Computed values

Task: estimate the DFT (PBE) result for NaLiTe (Pnma).
Answer: average volume per atom 24.8 Å^3/atom
Experimentally, it has a volume of 25.07 Å³/atom (diffraction).

Task: estimate the r²SCAN+U+rVV10 result for CrInF5 (P-1).
Answer: average volume per atom 14.3 Å^3/atom

Q: What does r2SCAN meta-GGA give for Mo2MnO7 (P312)?
A: The average volume per atom is 18.5 Å^3/atom.

Q: What does r²SCAN+rVV10 give for ZnMg4S5 (P3m1)?
A: The average volume per atom is 18.1 Å^3/atom.

Task: estimate the r²SCAN+D4 result for C5H4OS2Br2 (C2/c).
Answer: average volume per atom 15.0 Å^3/atom
Measurements on it find a volume of 15.00 Å³/atom (100 K, diffraction).

Q: What does r2SCAN meta-GGA give for Ag3TcCs4P4 (P-43m)?
A: The average volume per atom is 28.4 Å^3/atom.

Task: estimate the r2SCAN meta-GGA result for germanium dioxide (GeO2) (R32).
Answer: average volume per atom 22.2 Å^3/atom
In the lab, GeO2 (P42/mnm) shows a volume of 9.20 Å³/atom (diffraction).

Q: What does r2SCAN meta-GGA give for VMnN2 (Cmcm)?
A: The average volume per atom is 8.9 Å^3/atom.

Task: estimate the r2SCAN meta-GGA result for CsLi2Sn2Ge2 (R-3m).
Answer: average volume per atom 26.9 Å^3/atom

Q: What does r²SCAN+U give for CoBiBa2O6 (P42/mnm)?
A: The average volume per atom is 14.1 Å^3/atom.

Q: What does r2SCAN meta-GGA give for Gd3Pd3Sb2As (P3m1)?
A: The average volume per atom is 23.4 Å^3/atom.

Task: estimate the DFT (PBEsol) result for SrNi3 (R-3m).
Answer: average volume per atom 17.6 Å^3/atom

Task: estimate the r2SCAN meta-GGA result for RuAcO3 (Pm-3m).
Answer: average volume per atom 12.9 Å^3/atom

Task: estimate the r²SCAN+rVV10 result for LiCuS (Ibam).
Answer: average volume per atom 15.1 Å^3/atom

Q: What does r²SCAN+rVV10 give for AuTe2Br (Cmcm)?
A: The average volume per atom is 28.4 Å^3/atom.

Q: What does DFT (PBE) give for Fe2NaF5 (P21/m)?
A: The average volume per atom is 12.4 Å^3/atom.

Q: What does DFT (PBE) give for tungsten thiotetrachloride (WSCl4) (P-1)?
A: The average volume per atom is 38.1 Å^3/atom.
As measured, WSCl4 (P21/c) has a volume of 25.92 Å³/atom (diffraction).

Task: estimate the r²SCAN+rVV10 result for KTl2PdBr5 (P4/mmm).
Answer: average volume per atom 32.9 Å^3/atom

Q: What does HSE06 hybrid DFT give for Ag2SrBaAs2 (P-3m1)?
A: The average volume per atom is 26.5 Å^3/atom.

Task: estimate the DFT (PBE) result for CoReTa (Imma).
Answer: average volume per atom 14.7 Å^3/atom

Task: estimate the r2SCAN meta-GGA result for Au2Hg3S4 (Pban).
Answer: average volume per atom 26.3 Å^3/atom

Q: What does r2SCAN meta-GGA give for K2Lu2MnO5 (R3m)?
A: The average volume per atom is 14.8 Å^3/atom.

Q: What does r2SCAN meta-GGA give for Ti6Mn7H2 (C2)?
A: The average volume per atom is 13.1 Å^3/atom.

Task: estimate the r²SCAN+U result for V3Fe2MnO12 (Cc).
Answer: average volume per atom 10.3 Å^3/atom

Q: What does HSE06 hybrid DFT give for potassium hexafluorotitanate (K2TiF6) (P63mc)?
A: The average volume per atom is 15.8 Å^3/atom.
Experiment gives K2TiF6 (P-3m1) a volume of 14.63 Å³/atom (diffraction).

Q: What does HSE06 hybrid DFT give for MnCuF4 (P21/c)?
A: The average volume per atom is 12.5 Å^3/atom.

Task: estimate the r²SCAN+rVV10 result for SrSnS2 (P21/c).
Answer: average volume per atom 26.0 Å^3/atom

Task: estimate the r2SCAN meta-GGA result for Co3ScB2 (P6/mmm).
Answer: average volume per atom 10.1 Å^3/atom
When it is measured, the volume is 10.23 Å³/atom (diffraction).

Q: What does DFT (PBE) give for NaMnF3 (Pnma)?
A: The average volume per atom is 13.2 Å^3/atom.
As measured, it has a volume of 12.76 Å³/atom (diffraction).

Task: estimate the DFT (PBE) result for AgTlSe (P-62m).
Answer: average volume per atom 25.1 Å^3/atom
Measurements on AgTlSe (Pnma) find a volume of 25.11 Å³/atom (diffraction).

Task: estimate the r2SCAN meta-GGA result for tristrontium silicate (Sr3SiO5) (I4/mcm).
Answer: average volume per atom 14.2 Å^3/atom
In the lab, Sr3SiO5 (P4/ncc) shows a volume of 14.45 Å³/atom (diffraction).

Task: estimate the r²SCAN+rVV10 result for tin thiohypodiphosphate (Sn2P2S6) (Cmc21).
Answer: average volume per atom 25.5 Å^3/atom
In experiments on Sn2P2S6 (P21/c), the volume is 22.66 Å³/atom (diffraction).